GaAl3O6 [R3], uniaxial strain ε = +4.5% along [0001]
functional: PBE0@PBE
calculated minimum direct band gap: 6.996 eV
measured: GaAl3O6 (alloy, R-3c): band gap 7.88 eV (film, XPS energy-loss onset)